DFT results

We ran BEEF-vdW on As-site Ge (site 1 of 4) in trigonal In₅GaAs₄Sb₂ (No. 156) (1 in 12) (remark: doubtful: it includes the strain energy of another functional's geometry) and found that its ΔE_sub is 1.02 eV. When the (1 0 0) surface plane of tetragonal TaRhNiZn (No. 119) (5.8 Å film) is calculated with WC, the density of states N(E) averaged over approximately EF ± 0.2 eV is 0.810 states/eV per atom. We ran HISS on In2PSb (P-3m1) and found that its calculated electronic band gap is 0.00 eV. We ran PBEsol on the (0 0 1) surface plane of monoclinic VSiO₃ (No. 15) (5.0 Å film) (remark: not the ground state) and found that its surface formation energy is 1.00 J/m². We ran r2SCAN on imiterite (Ag2HgS2) (P21/c) and found that its mean atomic volume is 20.8 Å³ per atom. Experimentally, it has a volume of 20.34 Å³/atom (diffraction). We ran LDA on a neutral Al-site vacancy (site 1 of 4) in monoclinic ordered Ga₀.₅Al₀.₅As₀.₈₇₅Sb₀.₁₂₅ (No. 8) (32-atom cell, from the pure elements) (remark: doubtful: it includes the strain energy of another functional's geometry) and found that its E_form is 3.76 eV. We ran HSE06+D3(BJ) on HfSnSSe3 (Pm) (remark: doubtful: it includes the strain energy of another functional's geometry) and found that its E_form is -0.99 eV per atom. When a 2D sheet of rhombohedral TaV₃Te₈ (No. 166) (1 layer) is calculated with TM, the magnetic moment per atom is 0.32 Bohr magnetons per atom.